Calculated properties

formula, space group, case, measured, theory, calculated band gap Eg [eV]
Bi3 Sb1 Se2 Te4, Pm, -1% biaxial strain in the (010) plane, -, r2SCAN+D3(BJ), 0.37
Ca2 O6 Pb1 Zr1, P2_1/c, on the lattice of Sr2ZrPbO6, -, HSE06, 3.27
Br6 Pt1 Ta1, C2/m, -, -, BEEF-vdW, 0.00
Ge1 Nb1 O4, Cmmm, +2% biaxial strain in the (001) plane, -, PBEsol, 0.00
Cd1 Li2 S2 Se2 Si1, Cc, "+1.5% biaxial strain in the (001) plane, other dimensions held", -, HSE12, 3.23
C6Cl4S6Ru2, C2/m, at 2 GPa, -, LDA, 1.59
Pb3 S4 Sn1, Pmn2_1, -, -, HSE06, 0.82
C14H16N2S6, P-1, at 4 GPa, -, HSE06+D3(BJ), 1.53
Hg7 S3 Te4, R3m, -, -, HSE06, 0.00
Ba1 Cd1 O2, P3_121, -, -, HSE06, 3.02
Cu2ZnPbTe4, Aem2, on the lattice of Cu2ZnGeTe4, -, HSE06, 0.00
Ge3 Si8 Sn9, C2, +2% uniaxial strain along [001], -, B1WC, 0.40
ScZn3AlO6, R3m, -, -, M08-SO, 6.58
Ag1 Al5 Cu1 Pt1, P4mm, -1.5% uniaxial strain along [001], -, HSE06, 0.00
BaSi4O9, P-6c2, -, -, r²SCAN, 5.04
C4H4Br2, P-1, -, -, rVV10, 2.44
Nb2 Ni1 Se6, C2/m, -, -, rVV10, 0.00
Ac4 Ge1 I4 Si1, P2/m, +1.2% biaxial strain in the (001) plane, -, B1WC, 1.03
lutetium sulfide, R-3m, -, Lu2S3 (R-3c): band gap 3.2 eV, HSE06+D3(BJ), 3.04
Fe8 Hf3 Ti1, R3m, -, -, PBEsol+DMFT, 0.00
C4Cl3CoO4Si, R3, -0.75% uniaxial strain along [11-20], -, HSE06+D3, 5.43
Bi1 Sb1 U1, P4/nmm, +3.6% biaxial strain in the (100) plane, -, r²SCAN, 0.00
Ga2 O2 Sc1 Y5, Amm2, -, -, PBEsol, 0.00
Ca2 Se3, P-1, on the lattice of Ba2Se3, -, r2SCANh, 1.59